DFT results

monoclinic Na2Ca3Si3O10 (space group C2/c)
functional: r2SCAN
distance to the next valence band: 0.00 eV

tetragonal gallium aluminum antimonide (Ga2AlSb3) (space group I-4m2)
functional: r2SCAN+rVV10
electrons per atom (filled shells, Sb 5p): 3.4
band centre from the valence band top (filled shells, Sb 5p): -2.87 eV

orthorhombic magnesium iridium germanide (Mg2Ir2Ge) (space group Immm)
functional: r2SCAN
mean Bader charge (Mg): 1.62 e
mean Bader charge (Ir): -1.74 e
mean Bader charge (Ge): 0.25 e

orthorhombic bismuth sulfobromide (space group Pnma)
functional: r2SCAN+rVV10
theoretical least direct gap: 2.24 eV
theoretical band gap with spin-orbit coupling: 1.50 eV
lab value: band gap = 1.88 eV (SbSI type); BiSBr (Pnma): smallest direct gap = 1.97 eV (nanostructure, diffuse reflectance)

Cs2ThF6 (space group Immm)
functional: r2SCAN shifted to the HSE06 gap
refractive index at long wavelengths: 1.50
electronic permittivity: 2.25
refractive index at 589 nm: 1.51
birefringence at long wavelengths: 0.011
birefringence at 589 nm: 0.012
Abbe number: 85
lab value: Cs2ThF6 (phase not stated): refractive index = 1.5 (at 589 nm, least principal value)

cubic intermetallic ScCoRhSn (space group F-43m)
functional: r2SCAN
magnetic moment: 0.00 μB/atom

GdRu4B4 (space group I41/acd)
functional: r2SCAN
largest spin moment within a sphere: 7.01 μB
mean spin splitting in the top 1 eV of filled states: 0.014 eV
mean spin splitting in the bottom 1 eV of empty states: 0.023 eV
largest spin polarisation of a current: 6 %
best other order less best altermagnet: 1.4 meV per magnetic atom

monoclinic intermetallic Sr2InSn4 (space group P2_1/m)
functional: r2SCAN
mean Bader basin volume (Sr): 21.6 Å³
mean Bader basin volume (In): 31.1 Å³
mean Bader basin volume (Sn): 35.6 Å³

Cs2GeOS2 (space group C2/m)
functional: r2SCAN+rVV10
formation energy: -1.45 eV/atom

orthorhombic cesium yttrium cobalt sulfide (CsYCoS3) (space group Cmcm)
functional: r2SCAN+rVV10 shifted to the HSE06 gap
theoretical onset above band gap: 0.07 eV
onset of direct absorption at 10 per μm: 2.80 eV
direct absorption at 589 nm: 0.00 per μm
efficiency of an ideal solar cell 0.5 μm thick by direct absorption: 10.5 %

cubic Ra2CmSbO6 (space group Fm-3m)
functional: r2SCAN
mean Bader charge (Ra): 1.62 e
mean Bader charge (Cm): 2.08 e
mean Bader charge (Sb): 3.01 e
mean Bader charge (O): -1.39 e

monoclinic sodium chromium hydride (Na3CrH7) (space group Cm)
functional: HSE06
theoretical least direct gap: 4.55 eV